PbCd5Se6 (R3)
functional: r²SCAN
lattice constant a: 7.722 Å
lattice constant c: 21.16 Å

Sc4IrCo2 (R-3m), Al(Co), site fraction 1/8
functional: r²SCAN
lattice constant a: 4.458 Å
lattice constant c: 21.64 Å
mean distance from the doped site to its 11 nearest neighbours: 2.903 Å
change in volume per atom: 2.244 %

Sc2Ni4GaGe3 (P-4m2), Zn substituting for Ga, 1 in 4
functional: r²SCAN
lattice constant a: 3.862 Å
lattice constant c: 9.860 Å
mean distance from the doped site to its 4 nearest neighbours: 2.378 Å
change in volume per atom: -0.104 %

ordered Mg0.5Cd0.5S0.25Te0.75 (C2)
functional: HSE06
lattice constant a: 14.11 Å
lattice constant b: 6.322 Å
lattice constant c: 6.326 Å

La3HfBi5 (P6_3/mcm), Pb(Bi) (7-fold site), with 10% lead
functional: r²SCAN
remark: doubtful: the k-mesh, or the interpolation on it, may be too coarse
lattice constant a: 9.880 Å
lattice constant c: 6.514 Å

Sc3ZrO6 (P2_1/m)
functional: r²SCAN
lattice constant a: 8.511 Å
lattice constant b: 3.114 Å
lattice constant c: 8.734 Å
density: 4.832 g/cm³
mean distance to the nearest neighbour: 2.105 Å
β of the conventional cell: 107.0 °

Ti4MoCu3 (P4/mmm)
functional: r²SCAN
lattice constant a: 3.136 Å
lattice constant c: 12.01 Å

Y2HfO5 (C2/c), Nb substituting for Hf, 1 in 4
functional: r²SCAN
lattice constant a: 11.78 Å
lattice constant b: 5.471 Å
lattice constant c: 7.637 Å
mean distance from the doped site to its 6 nearest neighbours: 2.080 Å
change in volume per atom: -0.407 %

Pb3Cd3S4Se2 (Cm), In(Cd) (next to 4 S), site fraction 1/9
functional: r²SCAN
lattice constant a: 15.25 Å
lattice constant b: 4.458 Å
lattice constant c: 10.65 Å
mean distance from the doped site to its 4 nearest neighbours: 2.719 Å
change in volume per atom: 0.393 %

chalcopyrite magnesium silicon arsenide, Fe(Mg), site fraction 1/10
functional: HSE06
lattice constant a: 5.899 Å
lattice constant c: 10.70 Å
mean distance from the doped site to its 4 nearest neighbours: 2.531 Å
change in volume per atom: -0.621 %

IrCoSi (P4/nmm)
functional: r²SCAN
lattice constant a: 3.537 Å
lattice constant c: 5.833 Å

Na2Ga2GeS6 (Fdd2)
functional: HSE06
lattice constant a: 12.57 Å
lattice constant b: 22.79 Å
lattice constant c: 7.416 Å
lab value: a = 12.405, b = 22.73, c = 7.274 Å (single crystal, 293 K, single-crystal X-ray diffraction, on the paper's own axes)

Ag5Cu4 (C2/m), Mg substituting for Ag (site 2 of 3), 1 in 20
functional: r²SCAN
lattice constant a: 4.077 Å
lattice constant b: 4.095 Å
lattice constant c: 16.00 Å
mean distance from the doped site to its 13 nearest neighbours: 2.857 Å
change in volume per atom: 0.076 %

cadmium telluride, Pt(Cd), site fraction 1/16
functional: r²SCAN
lattice constant a: 6.518 Å
mean distance from the doped site to its 4 nearest neighbours: 2.624 Å
change in volume per atom: -1.791 %

Mg3Pb5S8 (Amm2), Bi(Mg) (site 1 of 2), site fraction 1/6
functional: r²SCAN
lattice constant a: 5.859 Å
lattice constant b: 8.050 Å
lattice constant c: 16.29 Å
mean distance from the doped site to its 6 nearest neighbours: 2.895 Å
change in volume per atom: 2.077 %

lead dioxide (Pnma), Cd(Pb), with 12.5% cadmium
functional: r²SCAN
lattice constant a: 8.084 Å
lattice constant b: 3.520 Å
lattice constant c: 5.602 Å
mean distance from the doped site to its 7 nearest neighbours: 2.310 Å
change in volume per atom: -0.380 %

alpha-molybdenum diboride (P6/mmm), F(B), site fraction 1/16
functional: r²SCAN
lattice constant a: 3.102 Å
lattice constant c: 3.259 Å
mean distance from the doped site to its 3 nearest neighbours: 2.057 Å
change in volume per atom: 3.666 %

Cd2Hg3Zn2Te7 (Cm), Bi(Te) (site 3 of 7), site fraction 1/21
functional: r²SCAN
lattice constant a: 7.864 Å
lattice constant b: 4.539 Å
lattice constant c: 26.33 Å
mean distance from the doped site to its 4 nearest neighbours: 2.735 Å
change in volume per atom: 0.081 %

YInGa4N6 (Cm), C substituting for N (site 3 of 4), 16.7% C
functional: PBEsol
lattice constant a: 5.864 Å
lattice constant b: 10.21 Å
lattice constant c: 5.223 Å
mean distance from the doped site to its 4 nearest neighbours: 2.186 Å
change in volume per atom: 1.371 %

Y2Pt3PdGa4 (C222), Zn(Ga) (site 2 of 3), site fraction 1/12
functional: r²SCAN
lattice constant a: 5.817 Å
lattice constant b: 5.812 Å
lattice constant c: 10.81 Å
mean distance from the doped site to its 4 nearest neighbours: 2.572 Å
change in volume per atom: -0.154 %

Cd6S2Se3Te (P3m1), Mg(Cd) (site 3 of 6), site fraction 1/24
functional: PBEsol
lattice constant a: 4.277 Å
lattice constant c: 21.05 Å
mean distance from the doped site to its 4 nearest neighbours: 2.577 Å
change in volume per atom: -0.289 %

ilmenite-type CuVO3 (R-3), In(Cu), site fraction 1/8
functional: r²SCAN
lattice constant a: 4.972 Å
lattice constant c: 14.13 Å
mean distance from the doped site to its 6 nearest neighbours: 2.163 Å
change in volume per atom: 1.973 %

gamma-TiCu (P4/nmm), Li(Cu), with 12.5% lithium
functional: r²SCAN
lattice constant a: 3.093 Å
lattice constant c: 5.933 Å
mean distance from the doped site to its 9 nearest neighbours: 2.604 Å
change in volume per atom: 0.645 %

ordered Si0.5Sn0.5 (Fmmm)
functional: r²SCAN
lattice constant a: 4.170 Å
lattice constant b: 9.961 Å
lattice constant c: 10.98 Å
density: 4.277 g/cm³
mean distance to the nearest neighbour: 2.524 Å
shortest distance between two atoms other than H: 2.423 Å

Ru4RhPt3 (P4mm)
functional: r²SCAN
lattice constant a: 2.702 Å
lattice constant c: 15.56 Å
density: 15.97 g/cm³
mean distance to the nearest neighbour: 2.656 Å
shortest distance between two atoms: 2.591 Å

titanium nitride, Al(Ti), site fraction 1/16
functional: r²SCAN
lattice constant a: 4.229 Å
mean distance from the doped site to its 6 nearest neighbours: 2.045 Å
change in volume per atom: -0.728 %

MgTiCu4In2 (P4/mmm)
functional: r²SCAN
lattice constant a: 4.417 Å
lattice constant c: 6.257 Å

Ta2Mo9 (P-1)
functional: r²SCAN
lattice constant a: 3.169 Å
lattice constant b: 7.103 Å
lattice constant c: 8.255 Å
density: 11.56 g/cm³
mean distance to the nearest neighbour: 2.724 Å
shortest distance between two atoms: 2.710 Å

TiTaN (P4/nmm)
functional: r²SCAN
lattice constant a: 2.956 Å
lattice constant c: 8.727 Å
density: 10.58 g/cm³
mean distance to the nearest neighbour: 2.104 Å
mean distance from Ta to its nearest neighbour: 2.127 Å

UNiSn (F-43m)
functional: PBEsol
lattice constant a: 6.296 Å
lab value: a = 6.384 Å (diffraction)

2H-germanium, Ni(Ge), site fraction 1/48
functional: r²SCAN
lattice constant a: 3.969 Å
lattice constant c: 6.625 Å
mean distance from the doped site to its 4 nearest neighbours: 2.281 Å
change in volume per atom: -0.836 %

Ba5As2 (C2/c)
functional: r²SCAN
lattice constant a: 17.82 Å
lattice constant b: 7.724 Å
lattice constant c: 8.783 Å
density: 4.630 g/cm³
mean distance to the nearest neighbour: 3.349 Å
β of the conventional cell: 96.90 °